{"formula": "Zn₄SnSiO₈", "sg": "F4̄3m", "case": "+3.6% shear deformation between [110] and [001]", "xc": "r2SCAN", "computed smallest direct gap [eV]": 2.065}
{"formula": "Ta₃NbN₄O₄", "sg": "Cm", "case": "-3% biaxial strain in (100), no Poisson relaxation", "xc": "HSE06@PBE", "computed smallest direct gap [eV]": 3.604}
{"formula": "ilmenite-type sodium niobate", "sg": "R3̄", "xc": "PBEsol", "computed smallest direct gap [eV]": 4.148, "experiment": "NaNbO3 (Pbcm): smallest direct gap 4.45 eV (295 K, spectroscopic ellipsometry)"}
{"formula": "Mg₂STe", "sg": "P4/mmm", "case": "P = 8 GPa", "xc": "HSE06@PBE", "computed smallest direct gap [eV]": 2.189}
{"formula": "InGaO₃", "sg": "R3̄", "case": "(0001) in-plane biaxial strain of +1%", "xc": "WC", "computed smallest direct gap [eV]": 1.785, "experiment": "unstrained InGaO3 (β-Ga2O3 type, C2/m): band gap 3.3 eV (approximate)"}
{"formula": "zinc blende gallium phosphide", "sg": "F4̄3m", "xc": "GW (G₀W₀@LDA)", "computed smallest direct gap [eV]": 2.321, "experiment": "smallest direct gap 2.9 eV (300 K)"}
{"formula": "GeSi2", "sg": "Cm", "case": "+2% uniaxial strain along [010], other dimensions held", "xc": "r2SCAN+rVV10", "computed smallest direct gap [eV]": 0.761}
{"formula": "Zn₂SSe", "sg": "P4̄m2", "case": "-1% [100] uniaxial strain", "xc": "HSE06@PBE", "computed smallest direct gap [eV]": 2.708}
{"formula": "RbLiS", "sg": "P6₃/mmc", "xc": "r2SCANh", "computed smallest direct gap [eV]": 3.659}
{"formula": "CdZrO₂Br₂", "sg": "P4mm", "case": "fixed PbZrO₂Br₂ cell", "xc": "PBE0@PBE", "computed smallest direct gap [eV]": 3.961}
{"formula": "YAl₂N₃", "sg": "P3̄m1", "case": "fixed InAl₂N₃ cell", "xc": "PBE+D3(BJ)", "computed smallest direct gap [eV]": 0.324}
{"formula": "Rb₃Cl₂I", "sg": "P6̄m2", "case": "fixed K₃Cl₂I cell", "xc": "GW (G₀W₀@PBE)", "computed smallest direct gap [eV]": 5.849}
{"formula": "SnSi₄C₅", "sg": "R3m", "xc": "r2SCAN", "computed smallest direct gap [eV]": 2.929}
{"formula": "NaNbCl6", "case": "sheet, -3% biaxial strain in its plane", "xc": "PBEsol", "computed smallest direct gap [eV]": 2.305}
{"formula": "Bi₂Te₂Se", "case": "two-dimensional structure", "xc": "WC", "computed smallest direct gap [eV]": 1.151}
{"formula": "WTe2", "case": "sheet, -1.6% uniaxial strain in its plane, at right angles to a shortest lattice vector", "xc": "PBE", "computed smallest direct gap [eV]": 1.063}